Computed values

GdPtHgCd intermetallic (F-43m) was studied in SevenNet-l3i5 (machine-learned potential), where its mean atomic volume equals 22.2 Å³ per atom. In the lab, Mg0.5Zn0.5O (alloy) shows a band gap of 4.5 eV (film, metastable solid solution). ordered Mg0.5Zn0.5O (R-3m) was studied in PBE0@PBE, where its calculated band gap equals 5.17 eV. ZrSnSe4 (zirconium tin selenide) (Cmmm) (at 3 GPa) was studied in r2SCAN, where its average DOS within approximately ±0.2 eV of the Fermi level equals 0.131 states/eV per atom. Within PET-OMat-S (machine-learned potential), FePdB2 (iron palladium boride) (Amm2) (+2.4% biaxial strain in the (001) plane) is found to have a strain energy per atom of 7.324 meV per atom and a mean biaxial stress (tension positive) of 4.939 GPa. Within PBE, Cu2LiScF6 (copper lithium scandium fluoride) (Fm-3m) (at 6 GPa) (remark: doubtful: the gap is so narrow that the bands may be crossed or inverted) is found to have a calculated band gap of 0.07 eV. alpha-Bi2O3 (P21/c) (+1.5% biaxial strain in the (010) plane) was studied in AM05, where its electron band mass equals 0.80 m_0. Experimentally, unstrained Ti2N (I41/amd) has a volume of 12.58 Å³/atom (diffraction). Within LDA, delta′-dititanium nitride (+1.5% biaxial strain in the (001) plane) is found to have a mean atomic volume of 12.3 Å³ per atom. L12 Ni3Fe (Pm-3m) was studied in PBEsol, where its formation enthalpy equals -0.08 eV atom⁻¹. Within PBEsol, CoNi2Ru intermetallic (Cmmm) is found to have an average DOS within approximately ±0.2 eV of the Fermi level of 1.429 states/eV per atom, an average electron speed at the Fermi level of 2.593 10⁵ m/s, a near-EF spin polarization of -35.92 % and a largest local magnetic moment (spin contribution) of 1.833 μ_B. In the lab, BiPtGd (F-43m) shows a saturation moment per atom of 2.167 μB (single crystal, in a saturating field, 1.4 K, high-field magnetisation). Within PBEsol, half-Heusler BiPtGd is found to have a net magnetic moment μ of 2.33 μ_B/atom. In3GaAl2N6 (indium gallium aluminum nitride) (P3m1) (-0.75% uniaxial strain along [1-100]) was studied in PBEsol, where its unit-cell parameter a equals 3.309 Å, its cell length c equals 32.80 Å, its ρ_calc equals 5.867 g/cm3, its average nearest-neighbour interatomic distance equals 1.976 Å, its shortest Ga nearest-neighbour distance equals 1.923 Å and its distance from Ga to its farthest first-shell neighbor equals 2.009 Å. Within optB88-vdW, IrNiSi2 (iridium nickel silicide) (Pmm2) (+2% biaxial strain in the (001) plane) is found to have an average DOS within approximately ±0.2 eV of the Fermi level of 0.293 states/eV per atom and an average electron speed at the Fermi level of 5.339 10⁵ m/s. Within PBE, Ta2Nb5VN8 (tantalum niobium vanadium nitride) (P3m1) (at 9 GPa) is found to have a mean atomic volume of 12.4 Å³ per atom. Cs2VPbCl6 (cesium vanadium lead chloride) (Fm-3m) was studied in PET-OMat-S (machine-learned potential), where its incompressibility equals 26 GPa. GaBP2 (R3m) was studied in PW91, where its formation enthalpy equals -0.19 eV atom⁻¹. Within PBEsol, ordered HfGe0.5Si0.5O4 (I-4) (+1.2% biaxial strain in the (110) plane) is found to have a strain energy per atom of 3.227 meV per atom and a mean biaxial stress (tension positive) of 4.652 GPa. Within PBE, MgO (Pm-3n) (-3% biaxial strain in the (001) plane, other dimensions held) is found to have a strain energy per atom of 21.43 meV per atom and a mean biaxial stress (tension positive) of -7.957 GPa. Within PBE, a sheet of Sn2SSe (remark: without LO-TO splitting) is found to have a highest-frequency Γ mode without LO–TO splitting of 265 1/cm. Within LDA, NaAgCl2 (sodium silver chloride) (P-3m1) (-0.75% biaxial strain in the (0001) plane) is found to have a mean atomic volume of 20.1 Å³ per atom. Within PBE, Ba2SrTi3O9 (barium strontium titanium oxide) (P4/mmm) is found to have a unit-cell parameter a of 3.992 Å, a cell length c of 11.97 Å, a ρ_calc of 5.654 g/cm3 and an average nearest-neighbour interatomic distance of 2.151 Å. BiSeBr (bismuth selenobromide) (Pnma) was studied in PET-OMat-S+D3(BJ) (machine-learned potential), where its mean atomic volume equals 29.3 Å³ per atom. Within PBE, Eu2PtAu intermetallic (Fm-3m) (+2.4% biaxial strain in the (001) plane) (remark: doubtful) is found to have an average DOS within approximately ±0.2 eV of the Fermi level of 1.374 states/eV per atom and a near-EF spin polarization of 66.75 %. Al3PAs2 (I-4m2) (on the lattice of Ga3PAs2) was studied in PBE, where its average nearest-neighbour interatomic distance equals 2.443 Å and its ⟨d⟩ from the Al site to its 4 NNs equals 2.453 Å. Mg2PbSeTe2 (Cm) was studied in r2SCAN+rVV10, where its calculated Eg (direct) equals 1.758 eV. HfZr5N6 (hafnium zirconium nitride) (C2/m) (+0.5% uniaxial strain along [010]) was studied in CHGNet 0.3.0 (machine-learned potential), where its strain energy per atom equals 0.126 meV per atom and its longitudinal stress in uniaxial tension (+) or compression (−) equals 0.636 GPa. Within r2SCAN+rVV10, ordered In0.5Al0.5P (P-4m2) (+1% uniaxial strain along [001]) is found to have a mean atomic volume of 22.8 Å³ per atom. Within optB88-vdW, SrGa2 (strontium digallide) (P6/mmm) (-4.5% uniaxial strain along [1-100]) (remark: doubtful) is found to have a strain energy per atom of 19.22 meV per atom. Experiment gives CsCl (Pm-3m) a highest zone-centre phonon of 101 cm⁻¹ (film, far-infrared transmission). alpha-cesium chloride (+0.5% biaxial strain in the (001) plane) was studied in LDA (remark: without LO-TO splitting), where its highest-frequency Γ mode without LO–TO splitting equals 110 1/cm. Within PBEsol, LaYO3 (lanthanum yttrium oxide) (C2/m) is found to have a mean atomic volume of 14.7 Å³ per atom. Experiment gives GaFeO3 (orthorhombic Pc2_1n, Pna21) a saturation moment per atom of 0.09 μB (ceramic, 5 K, vibrating sample magnetometry). Within optB88-vdW, GaFeO3 (gallium iron oxide) (R32) (remark: not the ground state) is found to have a net magnetic moment μ of 1.00 μ_B/atom. CuGeAs (F-43m) was studied in PBE, where its lowest zone-center optical phonon frequency (negative if imaginary) equals 86.36 1/cm. A two-dimensional crystal of In2SbAsSe3Te3 (on the lattice of Ga2SbAsSe3Te3) was studied in PBE, where its calculated Eg (direct) equals 0.549 eV.